First-principles data

At the DFT-r2SCAN level, ordered Ga0.125Al0.875 (P4/mmm) shows a net magnetic moment μ of 0.0 Bohr magnetons per atom. At the DFT-r2SCAN level, PdK2SeS (C2/m) shows an ε_∞ of 5.62. At the PBEsol, at 300 K with vibrations level, La3Th5 (Im-3m) shows a vibrationally corrected PBEsol equilibrium volume at 300 K of 31.32 Å³ per atom. According to r2SCAN+rVV10 with independent particles and HSE06's gap, at long wavelengths, MgGa2Se2S2 (R-3m) has a long-wavelength birefringence in the independent-particle approximation of 0.180 and an index of refraction n(λ → ∞) at the independent-particle level of 2.45. At the DFT-PBEsol level, MoTa (Cmmm) shows a resistivity anisotropy ρ_max/ρ_min of 1.12, a smallest principal value of the phonon-limited resistivity tensor at 300 K of 5.27 μΩ cm and a square-wire resistivity ρ (w = 8 nm, T = 300 K) of 11.7 μΩ cm. According to DFT-r2SCAN, Pd2Na2O3 (Imm2) has a net magnetic moment μ of 0.0 Bohr magnetons per atom. At the r2SCAN+rVV10 level, Sn2MnF6 (Fmm2) shows a V/N of 14 Å³ per atom. At the DFT-r2SCAN level, lithium sodalite (Al3Li4Si3O12Cl) shows a V/N of 13 Å³ per atom. At the r2SCAN+rVV10 level, MnGeS2 (P4/mmm) shows a net magnetic moment μ of 0.0 Bohr magnetons per atom. Measurements on Ni3TeO6 (R3) find a formation enthalpy of -1265 kJ/mol (powder, 298 K, transpiration vapour pressure). According to DFT-r2SCAN, nickel orthotellurate (R3) has a heat of formation of -1.2 eV atom⁻¹. According to DFT-r2SCAN, Tc2CaP2 (I4/mmm) has a V/N of 17 Å³ per atom. According to r2SCAN, averaged at 300 K, Ge2TeI2 (R-3m) has a direction-averaged hole mass of 0.39 m_0. At the isotropic Eliashberg theory in PBEsol level, B2 BeCu shows a superconducting transition temperature from isotropic Eliashberg theory of 0.0 K. At the DFT-r2SCAN level, chalcopyrite-type LiPN2 shows a heat of formation of -1.0 eV atom⁻¹. At the DFT-r2SCAN level, PdAsH (P4_2/mmc) shows a D_calc of 7.17 g/cm^3, a ΔE vs. competing phases of 153 meV/atom, an atomisation energy per atom of 3.19 eV atom⁻¹ and a D(E_F) of 0.26 per eV per atom. At the DFT-r2SCAN level, niobium dioxide (I4_1/amd) shows a minimum plasma energy over polarizations of 2.01 eV, a flat-surface solar absorptance of 39 % and a T_vis (daylight, 200 nm thick film) of 0.0 %. According to r2SCAN+rVV10, BiMnLi (P4/nmm) has a largest local moment of 4.12 Bohr magnetons, a magnetisation μ_0M of 0.00 T and an E(lowest non-FM order) − E(FM) of -261 meV per magnetic atom. According to derived from perturbation theory for the dielectric response (r2SCAN), lithium superoxide (C2/m) has an in-plane birefringence of 0.412. At the r2SCAN, from the optical spectrum level, Pd2CaGe2 (I4/mmm) shows a ħω_p (Drude) of 5.48 eV. According to DFT-r2SCAN, NiBaP2 (P2_1/c) has a V/N of 22 Å³ per atom. At the DFT-r2SCAN level, RhCaNa2Si (P4/nmm) shows a width of the hyperbolic energy window of 0.00 eV, a CIELAB chroma C*_ab of 9, a CIE L* of 79, an a* (+ red, − green) of -2, a b* (yellowness/blueness) of 9 and a minimum plasma energy over polarizations of 2.96 eV. According to r2SCAN+rVV10, hexagonal BiRb3 (P6_3/mmc) has a net magnetic moment μ of 0.0 Bohr magnetons per atom. According to rev-vdW-DF2, HfBH (R-3m) has a net magnetic moment μ of 0.0 Bohr magnetons per atom. At the r2SCAN+rVV10 level, AgCa2Cl5 (Cm) shows a mean refractive index change per unit pressure of 34.88 10⁻³ per GPa, a maximum stress-optic coefficient of 15.6 per TPa and a maximum M_2 (longitudinal acoustic mode) of 38.67 10⁻¹⁵ s³/kg.